DFT (PBE) run on orthorhombic O4 Sc1 Ta1 (Cmc21) finished: m_e* = 2.06 m_e
DFT (PBE) run on monoclinic Cd1 O7 Si2 Sn1 (C2) finished: m_e* = 0.36 m_e
DFT (PBEsol) run on LuAlHfO5 (Amm2) finished: m_e* = 0.51 m_e
DFT (PBE) run on hexagonal Ca1 O2 Sr1 (P-6m2) finished: m_e* = 0.75 m_e
r2SCAN+D3(BJ) run on monoclinic Mo1 S4 W1 (Cm), -2.4% biaxial strain in the (100) plane (remark: doubtful) finished: m_e* = 0.53 m_e
r2SCAN meta-GGA run on tetragonal Br1 Cl1 F2 Pb2 (P4mm) finished: m_e* = 0.46 m_e
GLLB-SC run on HfPtS2Se2 (P3m1), +2% uniaxial strain along [1-100], other dimensions held (remark: doubtful: the result may have an error that comes from the set-up or the analysis) finished: m_e* = 0.62 m_e
DFT-LDA run on orthorhombic K2 Mn1 S2 (Ibam) finished: m_e* = 3.75 m_e
PW91 run on monoclinic C1 Ge1 O8 Si2 (C2) finished: m_e* = 0.69 m_e
DFT (PBEsol) run on Y5LuTa2O14 (C2/m) (remark: doubtful) finished: m_e* = 1.97 m_e
rev-vdW-DF2 run on orthorhombic Al1 B1 N2 (Pmm2), at 1 GPa finished: m_e* = 0.46 m_e
GLLB-SC run on trigonal Ge2 Sb1 Sc1 Se5 (P3m1) (remark: doubtful) finished: m_e* = 0.59 m_e
DFT (PBEsol) run on cubic O3 Sr1 Ti1 (Pm-3m), on the lattice of SrHfO3 finished: m_e* = 0.63 m_e; vs lab value: O3 Sr1 Ti1 (Pm-3m): electron mass 1.5 mₑ (a cyclotron mass, at a low temperature, by quantum oscillations, on electron-doped single crystals)
DFT (PBE) run on tetragonal Hf3 O8 Zr1 (P4/mmm) (remark: doubtful) finished: m_e* = 0.96 m_e
RPBE run on Na6S5O (P31m), +1.2% biaxial strain in the (0001) plane finished: m_e* = 0.36 m_e
DFT (PBEsol) run on rhombohedral Mg6 S7 Zn1 (R-3m), -1% uniaxial strain along [0001] (remark: doubtful: the result may have an error that comes from the set-up or the analysis) finished: m_e* = 0.40 m_e
PBE+D3(BJ) run on rhombohedral Ga1 In1 O3 (R32), -0.75% biaxial strain in the (0001) plane finished: m_e* = 0.17 m_e
revTPSS run on beta-Mg3As2 (P-3m1), +1% biaxial strain in the (10-10) plane (remark: doubtful) finished: m_e* = 0.31 m_e
r2SCAN meta-GGA run on Sb2 Sn1 Te4, sheet finished: m_e* = 0.09 m_e
r2SCAN meta-GGA run on trigonal C2 Cl1 Sc3 (P-3m1) finished: m_e* = 0.47 m_e
DFT (PBE) run on orthorhombic Ag5 Cl3 I2 (Immm), +1% biaxial strain in the (001) plane finished: m_e* = 0.21 m_e
DFT (PBE) run on monoclinic Ba1 C2 Cl2 N2 S2 Sn1 (Pm), -0.8% biaxial strain in the (001) plane finished: m_e* = 0.87 m_e
r2SCAN+rVV10 run on Sn2GeMgO4, sheet, +0.8% uniaxial strain along a shortest lattice vector finished: m_e* = 1.49 m_e
r2SCAN meta-GGA run on orthorhombic Ga2 Se4 Sr1 (Cccm) finished: m_e* = 0.37 m_e